Computed values

With rVV10, we obtain for a sheet of Hf2ZrTiS8 a calculated smallest direct gap of 0.705 eV.
Calculations on Fe2PtNi (space group Pmmm) (-1.2% uniaxial strain along [010]) with PBEsol yield a lattice constant a of 2.619 Å, a lattice constant b of 3.574 Å, a lattice constant c of 5.171 Å, a density of 12.54 g/cm³, a mean distance to the nearest neighbour of 2.478 Å and a shortest distance from Pt to its first shell of neighbours of 2.586 Å.
With r2SCAN, we obtain for a sheet of PbSe a lowest optical phonon at the zone centre (negative if imaginary) of 23.20 cm⁻¹.
With PBE, we obtain for KLaTi2O6 (space group P4/mmm) a volume of 12 Å³/atom.
With vdW-DF, we obtain for FeMnSSe (space group R3m) ((10-10)-plane biaxial strain: +2.4%) a mean Fermi velocity of 2.865 10⁵ m/s and a largest spin moment on one atom of 3.705 μB.
Calculations on δ′-Ti2N (space group I41/amd) ((001)-plane biaxial strain: -1%) with PBEsol yield a density of states within about 0.2 eV of the Fermi level of 0.397 states/eV per atom, an energy relative to the unstrained cell of 3.989 meV/atom and a mean in-plane stress, positive in tension of -5.171 GPa.
Calculations on Pb2HfNbO6 (space group P4/mmm) with WC yield a density of states within about 0.2 eV of the Fermi level of 0.367 states/eV per atom.
With PBEsol, we obtain for YLaSi2O7 (space group C2) a lowest optical phonon at the zone centre (negative if imaginary) of 68.25 cm⁻¹, a mean electronic relative permittivity of 3.369 and a long-wavelength refractive index (mean over directions) of 1.835.
With PBEsol, we obtain for HfVO4 (space group I41md) a magnetic moment of 0.2 μB/atom.
With LAK, we obtain for t-HfO2 a volume of 11 Å³/atom. In experiments on HfO2 (P21/c), the volume is 11.53 Å³/atom (diffraction).
Calculations on Ga2PAs (space group Ima2) with LDA yield an energy relative to the R3m order of -0.842 meV/atom.
With r2SCAN, we obtain for PdAu4Cu3Sn4 (space group C2/m) (-1.2% [001] uniaxial strain) a lattice constant a of 5.828 Å, a lattice constant b of 13.07 Å, a lattice constant c of 5.752 Å, a density of 11.84 g/cm³, a mean distance to the nearest neighbour of 2.700 Å and a shortest distance from Cu to its first shell of neighbours of 2.651 Å.
Calculations on γ-Zn3P2O8 (space group P21/c) (+1.5% shear strain between [001] and [010]) with PET-OMat-S (machine-learned potential) yield an energy relative to the unstrained cell of 0.278 meV/atom and a shear stress of 0.447 GPa.
Calculations on Cs2NaGaF6 (space group Fm-3m) with PBE yield a Poisson's ratio (Hill average) of 0.301, a longitudinal speed of sound in a polycrystal of 3.520 km/s, a transverse speed of sound in a polycrystal of 1.877 km/s and an elastic Debye temperature of 241.0 K.
With PBE, we obtain for CdHg4S5 (space group I-4m2) an elastic constant C44 of 24.20 GPa, a Poisson's ratio (Hill average) of 0.358, a longitudinal speed of sound in a polycrystal of 3.294 km/s, a transverse speed of sound in a polycrystal of 1.547 km/s and an elastic Debye temperature of 173.2 K.
With PBE, we obtain for 3C-GaP an electron effective mass of 0.31 m_e. As measured, it has an electron mass of 0.25 m_e (n-type, cyclotron mass, B along [100], pulsed-field cyclotron resonance).
With RPBE, we obtain for PbSiGe2 (space group P3m1) (-0.8% uniaxial strain along [1-100]) (remark: doubtful: the k-mesh, or the interpolation on it, may be too coarse) a density of states within about 0.2 eV of the Fermi level of 0.130 states/eV per atom.
With PBE, we obtain for AlTaO4 (space group Cmmm) a shear modulus (Hill average) of 120.1 GPa, a Young's modulus (Hill average) of 302.7 GPa, a Poisson's ratio (Hill average) of 0.261, a longitudinal speed of sound in a polycrystal of 7.234 km/s and a transverse speed of sound in a polycrystal of 4.117 km/s.
With PBEsol, we obtain for monoclinic Na2CO3 a shortest distance from C to its first shell of neighbours of 1.295 Å and a longest distance from C to its first shell of neighbours of 1.297 Å.
Calculations on Co3C (space group Pnma) with r2SCAN yield a magnetic moment of 1.0 μB/atom.
Calculations on Hf2ZrTiN4 (space group Cm) (+3% biaxial strain in the (001) plane, other dimensions held) with LDA yield a density of states within about 0.2 eV of the Fermi level of 0.390 states/eV per atom, an energy relative to the unstrained cell of 39.73 meV/atom and a mean in-plane stress, positive in tension of 18.43 GPa.
Calculations on cubic MgPb2TeO6 ((001)-plane biaxial strain: +0.5%) with CHGNet 0.3.0 (machine-learned potential) yield a lowest optical phonon at the zone centre (negative if imaginary) of -163.4 cm⁻¹.
With PBE+D3, we obtain for CuO (space group P42/mmc) a density of states within about 0.2 eV of the Fermi level of 0.553 states/eV per atom and a mean Fermi velocity of 3.002 10⁵ m/s.
Calculations on ZnSiN2 (space group P3m1) (+1% [0001] uniaxial strain) with PBEsol yield a lattice constant a of 3.038 Å, a lattice constant c of 5.263 Å, a density of 4.796 g/cm³, a mean distance to the nearest neighbour of 1.783 Å, a shortest distance from Si to its first shell of neighbours of 1.657 Å and a longest distance from Si to its first shell of neighbours of 1.657 Å.
With PBEsol, we obtain for TiCo3Al2 (space group P-3m1) a volume of 12 Å³/atom.
With PBE, we obtain for YInN2 (space group P4/nmm) (+1.5% biaxial strain in the (001) plane, other dimensions held) (remark: doubtful) a mean electronic relative permittivity of 10.18.
Calculations on GaSc3O6 (space group R3) ((0001)-plane biaxial strain: +0.5%) with r2SCAN yield an energy relative to the unstrained cell of 0.600 meV/atom and a mean in-plane stress, positive in tension of 1.946 GPa.
Calculations on Ti2Cl3I3 (space group Pm) (+0.75% [010] uniaxial strain) with vdW-DF-cx yield a largest spin moment on one atom of 0.001 μB, an energy relative to the unstrained cell of 0.150 meV/atom and a uniaxial stress, positive in tension of 0.408 GPa.
With HSE06@PBE, we obtain for tetragonal GeO2 (-1.6% [100] uniaxial strain) a calculated band gap of 3.0 eV. Experimentally, unstrained GeO2 (rutile, P42/mnm) has a band gap of 4.68 eV (10 K, optical absorption).
With PBE+D3(BJ), we obtain for Hf3ZrS3Se5 (space group P3m1) a volume of 23 Å³/atom.
With RPBE, we obtain for rock-salt InN (space group Fm-3m) a longitudinal speed of sound in a polycrystal of 5.771 km/s, a transverse speed of sound in a polycrystal of 3.340 km/s and an elastic Debye temperature of 466.3 K. As measured, InN (P63mc) has a Debye temperature of 660 K (calorimetric, fit over narrow temperature range, heat capacity Debye fit).
Calculations on GeSi3O8 (space group P3) with PBEsol yield a lattice constant a of 5.082 Å, a lattice constant c of 8.753 Å, a density of 2.416 g/cm³ and a mean distance to the nearest neighbour of 1.626 Å.